Computed values

compound, space group, experiment, theory, computed VBM–CBM gap [eV]
AlInP₂, "Pmn2₁, orthorhombic", "Al0.5In0.5P (alloy, F-43m): smallest direct gap = 2.69 eV (film, 5 K)", HSE06, 2.05
Ac₄ClO₈SbSi₂, "P2₁/m, monoclinic", -, r2SCAN+rVV10, 2.66